{"formula": "rutile SnO2", "sg": "P42/mnm", "case": "-4.5% biaxial strain in the (001) plane, other dimensions held", "xc": "r²SCAN+D3(BJ)", "energy relative to the unstrained cell [meV/atom]": 79.48, "mean in-plane stress, positive in tension [GPa]": -25.43}
{"formula": "CsCl-type CaPd", "xc": "WC", "density of states within about 0.2 eV of the Fermi level [states/eV per atom]": 0.398}
{"formula": "CaGaSnH", "sg": "P3m1", "measured": "volume = 20.68 Å³/atom (diffraction)", "xc": "TPSS", "volume [Å³/atom]": 20}
{"formula": "CdAs2 (cadmium diarsenide)", "sg": "No. 98", "case": "at 1.5 GPa", "measured": "CdAs2 (I4122) at ambient pressure: band gap = 1.0 eV (approximate value, crystalline)", "xc": "HSE06@PBE", "computed band gap [eV]": 0.9}
{"formula": "LuN", "sg": "Fm-3m", "measured": "a = 4.766 Å (rock-salt), density = 11.59 g/cm³ (NaCl type)", "xc": "PBEsol", "lattice constant a [Å]": 4.709, "density [g/cm³]": 12.02, "mean distance to the nearest neighbour [Å]": 2.355, "mean distance from Lu to its 6 nearest neighbours [Å]": 2.355}
{"formula": "6H-carborundum", "case": "+2.4% biaxial strain in the (11-20) plane, other dimensions held", "measured": "unstrained SiC (3C, F-43m): smallest direct gap = 6.0 eV (298 K)", "xc": "LDA", "computed smallest direct gap [eV]": 2.968}
{"formula": "w-BN", "sg": "P63mc", "case": "+0.75% shear strain between [11-20] and [0001]", "xc": "AM05", "hole mass (harmonic mean over directions) [m_e]": 0.690, "energy relative to the unstrained cell [meV/atom]": 0.344, "shear stress [GPa]": 2.480}
{"formula": "InAl2P3", "sg": "No. 156", "xc": "PBEsol", "volume [Å³/atom]": 22}
{"formula": "cubic spinel zinc indate", "xc": "PET-OMat-S (machine-learned potential)", "mean lattice thermal conductivity at 300 K [W/(m K)]": 13.65, "mean lattice thermal conductivity at 300 K with a single isotope of each element [W/(m K)]": 13.82}
{"formula": "ZrAl3", "sg": "Pm-3m", "case": "on the lattice of ZrIr3", "xc": "PET-OMat-S (machine-learned potential)", "bulk modulus [GPa]": 128}
{"formula": "rock-salt AgCl", "sg": "Fm-3m", "case": "at 6 GPa", "xc": "r2SCAN", "hole mass (harmonic mean over directions) [m_e]": 0.627}
{"formula": "TiW2", "sg": "No. 164", "xc": "r2SCAN", "elastic constant C13 [GPa]": 180.5, "elastic constant C33 [GPa]": 345.3, "elastic constant C44 [GPa]": 99.49, "Drude plasma energy (mean over directions) [eV]": 5.814, "Drude plasma energy (in the basal plane) [eV]": 5.876, "Drude plasma energy (along c) [eV]": 5.690}
{"formula": "YScNi2Bi2", "sg": "No. 115", "xc": "PET-OMAD-S (machine-learned potential)", "transverse speed of sound in a polycrystal [km/s]": 2.461, "elastic Debye temperature [K]": 296.1}
{"formula": "La2Bi", "sg": "I4/mmm", "xc": "PET-OMAD-S (machine-learned potential)", "remark": "without LO-TO splitting", "highest zone-center phonon frequency [cm-1]": 142}
{"formula": "Ti2AlB", "sg": "No. 194", "xc": "BLYP", "formation energy [eV/atom]": -0.4}
{"formula": "rocksalt scandium monoantimonide", "sg": "No. 225", "measured": "volume = 25.05 Å³/atom (diffraction)", "xc": "PBE", "volume [Å³/atom]": 25}
{"formula": "naquite (iron monosilicide)", "measured": "smallest direct gap = 0.07 eV (cubic FeSi (B20), single crystal, 7 K, spectroscopic ellipsometry)", "xc": "PBE0", "remark": "doubtful", "computed smallest direct gap [eV]": 1.863}
{"formula": "ScInN2", "sg": "No. 115", "case": "+2% biaxial strain in the (001) plane", "xc": "GW (G₀W₀@PBE)", "computed smallest direct gap [eV]": 2.737}
{"formula": "AlBP2", "sg": "No. 115", "xc": "r2SCAN", "hole mass (harmonic mean over directions) [m_e]": 0.318}
{"formula": "Ca4TeS3", "sg": "Pm-3m", "xc": "PBEsol", "mean electron effective mass [m_e]": 0.37}
{"formula": "CaCd", "sg": "No. 221", "case": "on the lattice of SrCd", "xc": "PBEsol", "elastic Debye temperature [K]": 197.5}
{"formula": "zinc-blende SiGe", "sg": "F-43m", "case": "at 0.5 GPa", "xc": "GFN1-xTB (tight binding)", "volume [Å³/atom]": 23}
{"formula": "zincblende zinc(II) oxide", "measured": "ZnO (P63mc): Poisson's ratio = 0.351 (ceramic, 298 K, 0.5% porosity), Debye temperature = 416 K; ZnO (hexagonal, point group 6mm, P63mc): longitudinal speed of sound = 6400 m/s (single crystal, extensional mode); ZnO (zincite, P63mc): transverse speed of sound = 2.803 km/s (polycrystal, 298 K, 99% dense, ultrasonic interferometry)", "xc": "PBEsol", "elastic constant C44 [GPa]": 63.00, "Poisson's ratio (Hill average)": 0.379, "longitudinal speed of sound in a polycrystal [km/s]": 5.887, "transverse speed of sound in a polycrystal [km/s]": 2.603, "elastic Debye temperature [K]": 384.4}
{"formula": "rock-salt CaS", "sg": "Fm-3m", "case": "+2% uniaxial strain along [001]", "measured": "unstrained CaS (Fm-3m): volume = 23.03 Å³/atom (diffraction)", "xc": "r²SCAN+rVV10", "volume [Å³/atom]": 23}
{"formula": "α-Ti", "sg": "P63/mmc", "xc": "PBEsol", "remark": "without LO-TO splitting", "highest zone-center phonon frequency [cm-1]": 193}
{"formula": "KF (potassium fluoride)", "sg": "No. 225", "measured": "bulk modulus = 30.5 GPa (rocksalt, 293 K)", "xc": "LDA", "bulk modulus [GPa]": 44}
{"formula": "NbMoN2", "sg": "No. 44", "xc": "PBEsol", "formation energy [eV/atom]": -0.9}
{"formula": "Au2CuAl", "sg": "No. 119", "xc": "PBEsol", "density [g/cm³]": 13.48, "mean distance to the nearest neighbour [Å]": 2.687, "lattice constant a [Å]": 3.800, "lattice constant c [Å]": 8.265, "mean distance from the Au site to its 12 nearest neighbours [Å]": 2.767}
{"formula": "C (carbon)", "sg": "No. 227", "case": "-1.6% biaxial strain in the (001) plane", "measured": "unstrained C (Fd-3m): volume = 5.67 Å³/atom (303 K, diffraction)", "xc": "PBE", "volume [Å³/atom]": 6}
{"formula": "beta-W-type Nb3In", "measured": "a = 5.3 Å (A15)", "xc": "r2SCAN", "density [g/cm³]": 8.743, "mean distance to the nearest neighbour [Å]": 2.732, "lattice constant a [Å]": 5.307, "mean distance from In to its 12 nearest neighbours [Å]": 2.967}
{"formula": "ZrMoN2", "sg": "No. 187", "xc": "SevenNet-l3i5 (machine-learned potential)", "elastic constant C44 [GPa]": 118.5, "Poisson's ratio (Hill average)": 0.358, "longitudinal speed of sound in a polycrystal [km/s]": 7.362, "transverse speed of sound in a polycrystal [km/s]": 3.462, "elastic Debye temperature [K]": 518.8}
{"formula": "NaCl-type barium monoselenide", "case": "-1.5% uniaxial strain along [110], other dimensions held", "measured": "unstrained BaSe (NaCl type, Fm-3m): smallest direct gap = 3.66 eV (single crystal, 2 K, direct gap at X point)", "xc": "PBEsol", "computed smallest direct gap [eV]": 1.955}